{"compound": "C8H6O4", "space_group": "P-1", "system": "at 4 GPa", "experimental value": "C8H6O4 (P-1) at ambient pressure: volume 9.85 Å³/atom (298 K, diffraction)", "method": "r²SCAN+D3(BJ)", "volume [Å³ per atom]": 7.9}
{"compound": "Ti2MoNi", "space_group": "P4/mmm", "method": "PBEsol", "formation energy [eV per atom]": -0.29}
{"compound": "U4B3C5", "space_group": "Pmm2", "system": "uniaxial strain ε = +2.4% along [100]", "method": "r2SCAN", "lattice constant a [Å]": 3.311, "lattice constant b [Å]": 3.611, "lattice constant c [Å]": 11.78, "density [g/cm³]": 12.32, "mean distance to the nearest neighbour [Å]": 1.809, "shortest distance from C to its first shell of neighbours [Å]": 1.475}
{"compound": "MnPt3Ni4", "space_group": "P4/mmm", "system": "biaxially strained by +0.5% in the (001) plane", "method": "LDA", "remark": "not the ground state", "magnetic moment [μB per atom]": 0.59}
{"compound": "ZrRuCoGe", "space_group": "P-43m", "method": "PBEsol", "formation energy [eV per atom]": -0.51}
{"compound": "PbMnZnF6", "space_group": "P312", "system": "constrained to the BaMnZnF6 lattice", "method": "HSE06", "calculated band gap [eV]": 4.46}
{"compound": "CSe2", "space_group": "P42/mnm", "method": "PBEsol0", "calculated smallest direct gap [eV]": 3.938}
{"compound": "Ba2Ni2Pd2Sb3", "space_group": "I-4m2", "method": "r2SCAN", "bulk modulus [GPa]": 71}
{"compound": "Ti2Sn", "space_group": "P63/mmc", "method": "WC", "shear modulus (Hill average) [GPa]": 62.70, "Young's modulus (Hill average) [GPa]": 161.3, "elastic constant C11 [GPa]": 223.9, "elastic constant C12 [GPa]": 115.7, "elastic constant C13 [GPa]": 46.96, "elastic constant C33 [GPa]": 268.2}
{"compound": "PtFe5", "space_group": "C2/m", "system": "no spin", "method": "EV93", "calculated band gap [eV]": 0.00}
{"compound": "LaAuO2", "space_group": "P2/c", "method": "MACE-MPA-0+D3(BJ) (machine-learned potential)", "bulk modulus [GPa]": 99}
{"compound": "MgHg2SSe2", "space_group": "Cmc21", "method": "PET-MAD-S 1.6 (machine-learned potential)", "shear modulus (Hill average) [GPa]": 14.12, "Young's modulus (Hill average) [GPa]": 38.68, "Poisson's ratio (Hill average)": 0.369, "longitudinal speed of sound in a polycrystal [km/s]": 3.306, "transverse speed of sound in a polycrystal [km/s]": 1.504, "elastic Debye temperature [K]": 167.7}
{"compound": "Sc3CoGa3Ge2", "space_group": "P-62m", "system": "+0.75% uniaxial strain along [1-100]", "method": "PBEsol", "density of states within about 0.2 eV of the Fermi level [states/eV per atom]": 0.308, "energy relative to the unstrained cell [meV/atom]": 0.473, "uniaxial stress, positive in tension [GPa]": 1.194}
{"compound": "NbRu5RhAl5", "space_group": "I-4m2", "method": "PBEsol", "remark": "without LO-TO splitting", "highest zone-center phonon [cm⁻¹]": 368}
{"compound": "TiIrSi", "space_group": "Pnma", "system": "pressure: 15 GPa", "method": "TASK", "density of states within about 0.4 eV of the Fermi level [states/eV per atom]": 0.555}
{"compound": "Sc2ZrNiCu2Ga3", "space_group": "Ima2", "method": "HISS", "calculated band gap [eV]": 0.00}